ilmenite NaSbO3 (R-3) / PBE / mean high-frequency relative permittivity: 3.306 / static refractive index n(0) averaged over directions: 1.818 / optical birefringence (extraordinary minus ordinary): -0.239 [observed: refractive index = 1.75 (powder, commercial grade, about 95% pure), size of the birefringence = 0.21 (at 589 nm, optically negative, rotary compensator)]
rhombohedral GaLaO3 (R-3c) / PBE / mean high-frequency relative permittivity: 4.981 / static refractive index n(0) averaged over directions: 2.232 / optical birefringence (extraordinary minus ordinary): -0.071
SiGe2N4 (I-42d) / PBEsol / mean high-frequency relative permittivity: 5.411
ordered In0.75Ga0.25P (P-43m) / PBEsol (remark: doubtful) / mean high-frequency relative permittivity: 11.78 / static refractive index n(0) averaged over directions: 3.432
ordered Cs0.5Rb0.5O3Cl (R3m) / PBE / mean high-frequency relative permittivity: 2.308 / static refractive index n(0) averaged over directions: 1.519 / optical birefringence (extraordinary minus ordinary): -0.116
ordered Al0.5Ga0.5N (P4/mmm) / PBE / mean high-frequency relative permittivity: 6.440 [observed: Al0.5Ga0.5N (alloy, P63mc): electronic permittivity = 4.4 (film, in the basal plane, infrared ellipsometry)]
Sn2ZrTiO6 (P4mm) / PBE / mean high-frequency relative permittivity: 6.254 / static refractive index n(0) averaged over directions: 2.501
ordered GaP0.75As0.25 (Cm) / r2SCAN / mean high-frequency relative permittivity: 9.830 / static refractive index n(0) averaged over directions: 3.135
ordered Mg0.75Zn0.25Te (P-43m) / PBE / mean high-frequency relative permittivity: 6.225
sulvanite-type Cu3TaSe4 (P-43m) / r2SCAN / mean high-frequency relative permittivity: 6.582 / static refractive index n(0) averaged over directions: 2.566 / optical birefringence (extraordinary minus ordinary): 0.000
alpha-BeI2 (Ibam) / r2SCAN+D3(BJ) / mean high-frequency relative permittivity: 3.611 / static refractive index n(0) averaged over directions: 1.900 [observed: refractive index = 1.952 (orthorhombic, at 589 nm, least principal value)]
ordered Mg0.5Zn0.5O (Cmmm) / PBE (remark: doubtful) / mean high-frequency relative permittivity: 3.563
NaLi7O4 (P-43m) / PBEsol / mean high-frequency relative permittivity: 2.974 / static refractive index n(0) averaged over directions: 1.724 / optical birefringence (extraordinary minus ordinary): 0.000
Li3AsO4 (Pmn21) / PBEsol / mean high-frequency relative permittivity: 2.848 / static refractive index n(0) averaged over directions: 1.688
CdZn5S3Se3 (P3m1) / PBEsol (remark: doubtful) / mean high-frequency relative permittivity: 6.968 / static refractive index n(0) averaged over directions: 2.640
ordered Sn0.75Ge0.25S2 (I-42m) / PBE+D3(BJ) (remark: doubtful) / mean high-frequency relative permittivity: 6.791 / static refractive index n(0) averaged over directions: 2.606
BN (F-43m) / LDA / mean high-frequency relative permittivity: 4.542 / static refractive index n(0) averaged over directions: 2.131 / optical birefringence (extraordinary minus ordinary): 0.000 [observed: electronic permittivity = 4.5 (cubic, 300 K), refractive index = 2.1 (zincblende); BN (hexagonal layered (hBN), P63/mmc): size of the birefringence = 0.9 (single crystal, at 250 nm, optically negative, imaging spectroscopic ellipsometry)]
LT-TiPtGe / PBEsol (remark: doubtful) / mean high-frequency relative permittivity: 19.23 / static refractive index n(0) averaged over directions: 4.385
ordered Hf0.25Zr0.25Ti0.5O2 (P2) / PBE / mean high-frequency relative permittivity: 5.327 / static refractive index n(0) averaged over directions: 2.308
ordered AlAs0.5Sb0.5 (Cm) / PBE (remark: doubtful) / mean high-frequency relative permittivity: 11.21
rocksalt RbH / PBEsol / mean high-frequency relative permittivity: 2.957 / static refractive index n(0) averaged over directions: 1.720 / optical birefringence (extraordinary minus ordinary): 0.000
ordered Cd0.5Zn0.5Cl2 (P2/m) / PBE / mean high-frequency relative permittivity: 3.502
SnO2 (P63/mmc) / PBEsol / mean high-frequency relative permittivity: 2.706 [observed: SnO2 (rutile, P42/mnm): electronic permittivity = 3.92 (low temperature)]
ordered Cs0.5K0.5Ag2Cl2I0.5Br0.5 (Pm) / PBEsol / mean high-frequency relative permittivity: 3.507 / static refractive index n(0) averaged over directions: 1.873